monoclinic Bi₂HgO₄ [C2/m] was studied in hybrid DFT (HSE06), where its calculated band gap equals 3.20 eV.

trigonal GaIn₅P₃Sb₃ [P3m1] (uniaxial strain ∥ [0001]: -1.2%) was studied in PET-MAD-S 1.6 (machine-learned potential), where its volume equals 28.9 Å³ per atom.

Within AM05, hexagonal AlAuV₄C₂ [P6̄m2] is found to have a density of states within about 0.2 eV of the Fermi level of 0.494 states/eV per atom.

Within HSE06+D3, monoclinic Ga₃AlTe₃Se [Cm] ((001) biaxial strain, ε = +0.5%) is found to have a calculated smallest direct gap of 1.403 eV, an energy relative to the unstrained cell of 0.434 meV/atom and a mean in-plane stress, positive in tension of 0.504 GPa.

Within r²SCAN+rVV10, tetragonal Ta₅Ti₂ [I4/mmm] is found to have a calculated band gap of 0.00 eV.

Within DFT-PBEsol, tetragonal CuRuCo₅ [I4mm] is found to have a volume of 10.9 Å³ per atom.

Within TPSSh, orthorhombic La₂S₂Te [Immm] is found to have a calculated smallest direct gap of 2.959 eV.

monoclinic GdRbSeS [P2/m] was studied in SevenNet-l3i5+D3(BJ) (machine-learned potential) (remark: without LO-TO splitting), where its top optical phonon equals 232 cm⁻¹.

Within PET-OMat-S (machine-learned potential), MnFe2Cd [P4/mmm] is found to have a bulk modulus of 93 GPa.

Within DFT (r2SCAN), orthorhombic zirconium monogermanide [Pnma] is found to have a lattice constant a of 7.099 Å, a lattice constant b of 3.914 Å, a lattice constant c of 5.410 Å, a density of 7.239 g/cm³, a mean distance to the nearest neighbour of 2.697 Å and a shortest distance from Ge to its first shell of neighbours of 2.649 Å.

Within DFT (r2SCAN), NaAlS2 [I-42d] is found to have a volume of 22.4 Å³ per atom.

pyrochlore gadolinium stannate (sheared by +5.4% between the [110] and [001] axes) was studied in DFT-PBEsol, where its mean distance to the nearest neighbour equals 2.106 Å, its shortest distance from O to its first shell of neighbours equals 2.029 Å and its longest distance from O to its first shell of neighbours equals 2.293 Å.

MgZn3Se2Te2 [Cmmm] was studied in DFT (LDA), where its calculated band gap equals 0.00 eV.

triclinic C₈H₆N₂O₂Te₄ [P1̄] was studied in rVV10, where its density of states within about 0.4 eV of the Fermi level equals 0.105 states/eV per atom.

Within hybrid DFT (HSE06), cubic FePb₂SbO₆ [Fm3̄m] (remark: not the ground state) is found to have a largest spin moment on one atom of 4.233 μB.

hexagonal NiCo₅Ir₄ [P6̄m2] was studied in LDA (VWN), where its net moment equals 0.88 μB per atom.

Within hybrid DFT (HSE06), tetragonal Ba₄AsTe₂Br [I4/mmm] (same cell size and shape as Ba₄SbTe₂Br) is found to have an elastic constant C33 of 45.60 GPa, an elastic constant C44 of 12.07 GPa, a Poisson's ratio (Hill average) of 0.234, a longitudinal speed of sound in a polycrystal of 3.096 km/s, a transverse speed of sound in a polycrystal of 1.825 km/s and an elastic Debye temperature of 171.8 K.

Within r²SCAN-L, monoclinic CH₄As₂Te [P2₁/c] is found to have a mean electron mass of 1.00 electron masses.

orthorhombic Al₆NiRuTi₄ [Imm2] was studied in HISS, where its density of states within about 0.4 eV of the Fermi level equals 0.430 states/eV per atom.

Within vdW-DF-C09, cubic Co₂La [Fd3̄m] (ferromagnetically ordered) (remark: doubtful) is found to have a net moment of 0.01 μB per atom.

Within DFT (r2SCAN), tetragonal Sn₇Ir₂Ca [I4/mmm] is found to have an energy of formation of -0.28 eV per atom.

Within BLYP, trigonal SnGeSi₄ [P3̄m1] is found to have a density of states within about 0.4 eV of the Fermi level of 0.106 states/eV per atom.

trigonal CrTaTi₄B₄ [P3m1] was studied in PET-OMat-S (machine-learned potential), where its energy of formation equals -0.16 eV per atom.

Within DFT (r2SCAN), tetragonal ordered InAs₀.₂Sb₀.₈ [I4̄] is found to have a lattice constant a of 10.22 Å, a lattice constant c of 6.473 Å, a density of 5.578 g/cm³ and a mean distance to the nearest neighbour of 2.749 Å.

Within DFT (r2SCAN), Ca2HfBiO6 [C2/m] is found to have a volume of 13.8 Å³ per atom.

Within SevenNet-l3i5 (machine-learned potential), tetragonal CdRhSr₂N [P4/mmm] (+2% axial strain along [001] at fixed cross-section) is found to have an energy relative to the unstrained cell of 3.447 meV/atom and a uniaxial stress, positive in tension of 2.327 GPa.

tetragonal Pd₄Fe [I4/m] (uud spin arrangement) was studied in DFT (r2SCAN), where its largest spin moment on one atom equals 3.460 μB and its energy relative to the parallel start equals 84.29 meV per Fe atom.

Within DFT (r2SCAN), tetragonal Fe₄LaBaO₇ [I4̄] is found to have an energy of formation of -2.13 eV per atom.

Rb2NaSbO4 [I-4] was studied in B1WC, where its volume equals 19.6 Å³ per atom.

monoclinic thiocarbamide [P2₁/c] (at 2 GPa) was studied in rVV10, where its volume equals 10.5 Å³ per atom. Measurements on CH4N2S (P21/c) at ambient pressure find a volume of 11.88 Å³/atom (diffraction).

Within DFT-PBEsol, monoclinic CrTiP₈ [C2] is found to have a density of states within about 0.2 eV of the Fermi level of 0.438 states/eV per atom, a spin polarisation near the Fermi level of -9.11 % and a largest spin moment on one atom of 0.302 μB.

rhombohedral ordered Mg₀.₈Hg₀.₂S [R3̄m] was studied in hybrid DFT (HSE06), where its calculated smallest direct gap equals 2.260 eV and its median energy of the optical transitions equals 7.104 eV.